SnBiS [C2/m], at 1.5 GPa | r²SCAN+rVV10 | density of states N(E) averaged over approximately E$_F$ ± 0.2 eV: 0.211 states/eV per atom
KPbTa2O6 [Fm-3m] | PBEsol | density of states N(E) averaged over approximately E$_F$ ± 0.2 eV: 0.246 states/eV per atom | polycrystalline shear modulus in the Voigt-Reuss-Hill approximation: 89.68 GPa | E$_{VRH}$: 234.9 GPa | elastic stiffness coefficient c$_{11}$: 417.0 GPa | elastic stiffness coefficient c$_{12}$: 100.1 GPa | elastic stiffness coefficient c$_{44}$: 60.08 GPa
GePb$_3$ [Pmmn] | PBEsol | density of states N(E) averaged over approximately E$_F$ ± 0.2 eV: 0.241 states/eV per atom
scandium monophosphide (ScP) [Pm-3m] | WC | density of states N(E) averaged over approximately E$_F$ ± 0.2 eV: 0.655 states/eV per atom
UCuP2 [I4/mmm] | PBEsol | density of states N(E) averaged over approximately E$_F$ ± 0.2 eV: 1.299 states/eV per atom | spin polarization P close to the Fermi level: 62.13 % | max. atomic spin moment m$_s$: 1.333 μB
NbRe2S3Se3 [P3m1] | r2SCAN | density of states N(E) averaged over approximately E$_F$ ± 0.2 eV: 0.771 states/eV per atom
dicobalt boride (Co$_2$B) [I4/mcm], -1.2% biaxial strain in the (001) plane | HSE06 | density of states N(E) averaged over approximately E$_F$ ± 0.2 eV: 0.188 states/eV per atom | spin polarization P close to the Fermi level: -21.44 % | max. atomic spin moment m$_s$: 1.626 μB [experiment: unstrained Co2B (tetragonal CuAl2-type, I4/mcm): ordered moment = 0.8 μB (for Co)]
Hf$_2$NbSi$_2$Ge [Cmmm] | LDA (remark: doubtful) | density of states N(E) averaged over approximately E$_F$ ± 0.2 eV: 0.498 states/eV per atom
W$_5$Al$_2$C$_3$ [R-3m] | r2SCAN | density of states N(E) averaged over approximately E$_F$ ± 0.2 eV: 0.640 states/eV per atom
Sn [P6/mmm] | HSE03 | density of states N(E) averaged over approximately E$_F$ ± 0.2 eV: 0.462 states/eV per atom | mean magnitude of the group velocity on the Fermi surface: 14.97 10⁵ m/s
Ge$_4$SiC$_3$ [R3m] | BEEF-vdW | density of states N(E) averaged over approximately E$_F$ ± 0.2 eV: 0.256 states/eV per atom
Ti$_3$Ir$_2$Cu [P-3m1] | PBEsol | density of states N(E) averaged over approximately E$_F$ ± 0.2 eV: 0.791 states/eV per atom
Fe3Co3Pd2 [P4mm] | PBEsol | density of states N(E) averaged over approximately E$_F$ ± 0.2 eV: 0.685 states/eV per atom | spin polarization P close to the Fermi level: -54.95 % | max. atomic spin moment m$_s$: 2.852 μB
TaMoCr$_2$C$_2$ [Pm] | HSE06 | density of states N(E) averaged over approximately E$_F$ ± 0.2 eV: 0.507 states/eV per atom | polycrystalline shear modulus in the Voigt-Reuss-Hill approximation: 148.7 GPa | E$_{VRH}$: 382.8 GPa | Poisson's ratio from the Hill-averaged bulk and shear moduli: 0.287 | speed of sound (longitudinal, polycrystalline): 7.063 km s⁻¹ | S-wave velocity of the polycrystalline material: 3.861 km s⁻¹
ZrFeH [Pmma] | PBEsol+SOC | density of states N(E) averaged over approximately E$_F$ ± 0.2 eV: 0.466 states/eV per atom | max. atomic spin moment m$_s$: 1.177 μB | maximum on-site orbital magnetic moment (absolute value): 0.033 μB
W3Ge [Pm-3n] | AM05 | density of states N(E) averaged over approximately E$_F$ ± 0.2 eV: 0.476 states/eV per atom